RbHgSbSe3 (P21/c), (001) surface, 12.6 Å film
functional: PBEsol+D3
theoretical Eg (direct): 1.314 eV

Cs4CrTe4 (I-42m, tetragonal), (110) facet, slab thickness = 21.2 Å
functional: HSE06
largest on-site spin moment: 3.087 Bohr magnetons

copper metasilicate (Pmma, orthorhombic), P substitutional on O (2-fold site), 1 of 18 replaced
functional: DD-RSH-CAM
remark: not the ground state; doubtful
theoretical maximum gap around the Fermi energy: 2.866 eV
lab value: undoped CuSiO3 (dehydrated dioptase, R-3): band gap = 3.52 eV (powder, 300 K, UV-VIS reflectance)

Ba3Hf2O7 (I4/mmm, tetragonal), vanadium substitutional on Hf, 1 of 4 replaced
functional: PBEsol
remark: doubtful
total spin moment per cell: 0.999 Bohr magnetons

TaRuCu2 (I4/mmm, tetragonal), (100) facet, slab thickness = 7.3 Å
functional: PET-MAD-S 1.6 (machine-learned potential)
surface energy per unit area: 2.46 J m-2

Ti8AlS9 (Cc, monoclinic), intermediate pair
functional: r2SCAN
minimum Al–Al separation: 4.593 Å

D022 MoNi3 (I4/mmm), (100) surface, 5.3 Å film
functional: HISS
density of states N(E) averaged over approximately EF ± 0.2 eV: 0.524 states/eV per atom

InGa3Al2N6 (C2, monoclinic), (100) facet, slab thickness = 14.4 Å
functional: HISS+SOC
theoretical Eg: 3.55 eV